formula & symmetry & system & theory & remark & result & experiment \\
\hline
NiFe & R$\bar{3}$m & - & GGA-PBE & - & density of states within about 0.2 eV of the Fermi level 0.898 states/eV per atom; mean Fermi velocity 3.497 10⁵ m/s; spin polarisation near the Fermi level -45.93 %; largest spin moment on one atom 2.430 μB & Fe0.5Ni0.5 (alloy, Fm-3m): ordered moment = 2.6 μB (for Fe, neutron diffraction and magnetometry) \\
AlGa$_{4}$InN$_{6}$ & Cm & +1% uniaxial strain along [100] & GFN1-xTB (tight binding) & - & volume 13.5 Å³ per atom & - \\
ordered InP$_{0.5}$As$_{0.5}$ & R3m & +3% uniaxial strain along [11-20] & GGA-PBEsol & - & lattice constant c 41.24 Å; density 5.135 g/cm³; mean distance to the nearest neighbour 2.578 Å; shortest distance from In to its first shell of neighbours 2.550 Å; longest distance from In to its first shell of neighbours 2.636 Å; mean transverse strain -0.860 % & - \\
ZnLiF$_{3}$ & Cmcm & at 4 GPa & MACE-MPA-0 (machine-learned potential) & - & volume 10.2 Å³ per atom & - \\
In$_{5}$CuO$_{8}$ & F$\bar{4}$3m & +0.5% uniaxial strain along [001] & GGA-PBE & - & volume 13.8 Å³ per atom & - \\
Ni$_{2}$CoRh & C2/m & - & GGA-PBEsol & - & energy of formation 0.05 eV per atom & - \\
cubic perovskite lead(II) titanate & - & - & r²SCAN & - & energy of formation -2.56 eV per atom & PbTiO3 (macedonite, P4mm): formation enthalpy = -1198.7 kJ/mol, or -2.4847 eV/atom (298.15 K) \\
PdRb$_{2}$C$_{2}$ & P$\bar{3}$m1 & - & DFT-LDA & - & volume 24.6 Å³ per atom & volume = 26.30 Å³/atom (diffraction) \\
MoRuN$_{2}$ & R$\bar{3}$m & - & WC & - & density of states within about 0.2 eV of the Fermi level 0.688 states/eV per atom; mean Fermi velocity 4.637 10⁵ m/s & - \\
hcp zinc metal & - & +2.25% biaxial strain in the (11-20) plane & SevenNet-l3i5 (machine-learned potential) & without LO-TO splitting & top optical phonon 120 cm⁻¹ & unstrained Zn (hcp, P63/mmc): highest zone-centre phonon = 4.57 THz (80 K, Γ3+ mode) \\
NiMnC$_{2}$O$_{6}$ & R$\bar{3}$ & - & PET-OMat-S (machine-learned potential) & without LO-TO splitting & top optical phonon 1391 cm⁻¹ & - \\
ordered Ta$_{0.5}$Nb$_{0.5}$WO$_{4}$ & Pm & +1% uniaxial strain along [001] & r²SCAN & - & density of states within about 0.4 eV of the Fermi level 0.359 states/eV per atom; energy relative to the unstrained cell 0.667 meV/atom; uniaxial stress, positive in tension 1.919 GPa & - \\